First-principles data

FeNi [Pm-3m], in the unit cell of FePd by WC → density of states within about 0.2 eV of the Fermi level 1.859 states/eV per atom, mean Fermi velocity 2.388 10⁵ m/s, spin polarisation near the Fermi level -79.98 %, largest spin moment on one atom 3.066 μB [measured: unstrained FeNi (alloy, Fm-3m): ordered moment 2.6 μB (for Fe, neutron diffuse scattering)]